Crystal  Space group  System  experimental value  Theory  Remark  Result
rhombohedral NiMoF6  No. 148  -  -  DFT-PBEsol  doubtful: the gap is so narrow that the bands may be crossed or inverted  calculated energy gap 0.0 eV
trigonal GaAl2PSb2  No. 156  -  -  DFT-PBEsol  -  lowest zone-center optical phonon frequency (negative if imaginary) 44.25 cm⁻¹
Ti2NbAl3  P-3m1  -  -  DFT (LDA)  -  formation enthalpy -0.3 eV per atom
trigonal Rb2LiIrBr6  No. 164  (11-20) plane strained biaxially by +2.4%, remaining dimensions unchanged  -  DFT-r2SCAN  -  lowest zone-center optical phonon frequency (negative if imaginary) 20.55 cm⁻¹; mean clamped-ion dielectric constant 3.144; zero-frequency electronic refractive index (directional average) 1.773
tetragonal CdSn3Se4  No. 123  under +3% shear between [100] and [001]  -  DFT-r2SCAN  without LO-TO splitting  highest Γ-point phonon frequency 148 cm⁻¹
CuAl2-type FeGe2  -  uniaxial strain ∥ [001]: -2.4%  -  PET-OMat-S (machine-learned potential)  -  V/N 14 Å³/atom
WOBr3  C2/m  +2% uniaxial strain along [100]  -  DFT-HSE06  -  density of electronic states g(E) within roughly 0.2 eV on either side of the Fermi level 0.464 states/eV per atom
GaAl3PAs3  Cm  -  -  HSE12s  -  V/N 22 Å³/atom
BaNiO3  P63mc  -3% uniaxial strain along [11-20]  unstrained BaNiO3 (P63mc): volume = 13.20 Å³/atom (diffraction)  mBEEF  -  V/N 13 Å³/atom
Mg4SnGe3N8  P1  -  -  DFT-r2SCAN  -  V/N 12 Å³/atom
rhombohedral Sr3Bi2O8  No. 166  -  -  DFT-r2SCAN  -  lowest zone-center optical phonon frequency (negative if imaginary) -122.9 cm⁻¹; mean clamped-ion dielectric constant 3.958; zero-frequency electronic refractive index (directional average) 1.990
cubic ordered Li3Sb0.25As0.75  No. 221  -  -  DFT-HSE06  doubtful: it includes the strain energy of another functional's geometry  ΔH_mix relative to Li3Sb (Fm-3m) and Li3As (Fm-3m) 12.19 meV per atom